First-principles data

Compound	Space group	System	measured	Method	Remark	Result
(110)-oriented Zn₄PtLa₅ surface	P4/mmm	5.2 Å thick	-	HSE03	doubtful: it includes the strain energy of another functional's geometry	surface energy σ 0.84 J/m2
(100)-oriented CuBaSeF surface	P4/nmm	4.2 Å thick	CuBaSeF (P4/nmm): ionisation energy = 5.17 eV (film, XPS/UPS)	r2SCAN	-	ionisation energy 3.64 eV
Rb₅H₃Cl₂	C2/m	neutral V_Rb defect (12-fold site), 30-atom cell, chemical potentials of the pure elements	-	HSE06	doubtful: it includes the strain energy of another functional's geometry	defect formation energy 3.30 eV
NiMgSi	I4/mmm	-	-	LDA	-	average DOS within approximately ±0.4 eV of the Fermi level 0.500 states/eV per atom